1. monoclinic silver copper oxide Ag3Cu5O4 (Cm), biaxial ε_∥ = -1.5%, (001) plane: CHGNet 0.3.0+D3(BJ) (machine-learned potential) average volume per atom 14.1 Å³ per atom
2. MgZn3Se4 (Cm): GGA-PBE electron effective mass m* 0.11 m_e
3. cubic lithium zinc phosphide LiZnP (F-43m), (001) in-plane biaxial strain of +2%, no out-of-plane cell relaxation: GGA-PBEsol (remark: without LO-TO splitting) ω_max(Γ) 363 cm⁻¹; vs lab value: unstrained LiZnP (F-43m): highest zone-centre phonon = 363 cm⁻¹ (Raman scattering)
4. tetragonal tungsten arsenide WAs (I41md): LDA theoretical density 13.57 g/cm3, average nearest-neighbour interatomic distance 2.534 Å, length of lattice vector a 3.330 Å, c-axis length 11.42 Å, average distance from the W site to its 6 nearest neighbors 2.536 Å
5. orthorhombic In4N3As (Pmm2), at p = 10 GPa: GGA-PBEsol average volume per atom 16.6 Å³ per atom
6. tetragonal CaHfO2S (P4/mmm), at p = 3 GPa: SevenNet-l3i5 (machine-learned potential) G_H 66.07 GPa, Hill-averaged Young's modulus 168.6 GPa, single-crystal elastic constant C11 372.3 GPa, single-crystal elastic constant C12 94.69 GPa, single-crystal elastic constant C13 40.41 GPa, single-crystal elastic constant C33 153.1 GPa
7. cubic PbZrO3: GGA-PBEsol length of lattice vector a 4.134 Å, theoretical density 8.144 g/cm3, average nearest-neighbour interatomic distance 2.238 Å; vs lab value: a = 4.161 Å (cubic perovskite, 520 K), density = 7.9826 g/cm³ (cubic perovskite, 520 K, X-ray density from lattice constant)
8. Cu2TlTe2 (I4/mmm), at 1 GPa: GGA-PBE volumetric strain -2.911 %
9. NbPtS2Se2 (C2/m): rVV10 average volume per atom 22.1 Å³ per atom
10. monoclinic AlB7N8 (Cm), at p = 2 GPa: HSE06@PBE theoretical minimum vertical band gap 3.619 eV
11. orthorhombic tungsten molybdenum nitride WMoN2 (Imm2), uniaxial [100] strain of -1%: SevenNet-l3i5 (machine-learned potential) energy relative to the unstrained structure 1.184 meV atom⁻¹, uniaxial stress (tension positive) -3.742 GPa
12. GaAl2P2As (Cm): PBE+D3(BJ) (remark: doubtful: it includes the strain energy of another functional's geometry) formation energy per atom -0.47 eV/atom